Formula  Symmetry  Functional  V/N [Å³/atom]  experiment
K  Im-3m  DFT (PBEsol)  70.8  volume = 75.62 Å³/atom (diffraction)